Simulation summary

| Compound | Space group | Case | Theory | Remark | Calculated band gap [eV] | lab value |
|---|---|---|---|---|---|---|
| Hf3Zr3CoSb2 | No. 189 | - | HSE | - | 0.00 | - |
| Sr2OSe | No. 129 | - | GGA-PBEsol | - | 2.35 | - |
| Sr2Sb2O7 | C2/m | - | HSE | - | 4.19 | Sr2Sb2O7 (Imma): band gap 3.86 eV (powder, UV-vis diffuse reflectance) |
| Ti2FeAuCo2Al2 | No. 115 | - | r²SCAN | not the ground state; doubtful: the cell isn't fully relaxed | 0.00 | - |
| FeCo10Ni | Pmm2 | at 10 GPa | HSEsol | - | 0.00 | - |
| NbMo3Co3 | No. 187 | uniaxial strain ∥ [11-20]: -1.5% | GGA-PBEsol | - | 0.00 | - |
| Nb2N | No. 141 | lattice parameters set to Mo2N values | DFT-LDA | - | 0.00 | unstrained Nb2N (hexagonal, P63/mmc): band gap 0 eV (a metal, no gap) |
| BaMn2F6 | No. 162 | - | HSE | doubtful: two programs disagree under PBEsol | 4.64 | - |
| AlBPSb | No. 6 | (001)-plane biaxial strain: -2% | HSE | - | 0.00 | - |
| BeZnHg3Te5 | No. 6 | (001)-plane biaxial strain: -2% | GW (G₀W₀@r2SCAN) | - | 0.70 | - |
| CsIO3 | No. 160 | (0001)-plane biaxial strain: -1.6% | mBJ | - | 3.80 | unstrained CsIO3 (R3m): band gap 4.2 eV (powder) |
| YCuTe2 | No. 164 | - | AM05+U | - | 0.19 | band gap 0.6 eV (low-temperature trigonal, ceramic) |
| Lu6Te2S | No. 12 | - | vdW-DF-C09 | - | 0.00 | - |
| CaCu2Sn2 | No. 129 | - | HSE | - | 0.00 | - |
| Ta4Nb5 | No. 164 | - | HSE | - | 0.00 | - |
| Ga7AsSb6 | No. 119 | - | r²SCAN | - | 0.35 | - |